r2SCAN meta-GGA run on Ti₄CrGe₃ (I4/mcm) finished: largest atomic magnetic moment = 2.55 Bohr magnetons, magnetic polarization J = 0.00 T, magnitude of the spin polarization at the Fermi level = 0.00 %, energy by which FM order is favored over the best competing order = -250 meV per magnetic atom
r2SCAN meta-GGA run on lithiated spinel LiMnO₂ finished: atomic volume = 9 Å³ per atom; vs observed: volume 9.22 Å³/atom (diffraction)
r2SCAN+U+rVV10 run on Ca₂V₃O₈ (C2/m) finished: formation energy = -2.8 eV atom⁻¹
diffusion Monte Carlo on cohesion (with LDA's fixed nodes) run on Sr₃Al₂O₆ (I4/mmm) finished: diffusion Monte Carlo cohesive energy = 5.80 eV atom⁻¹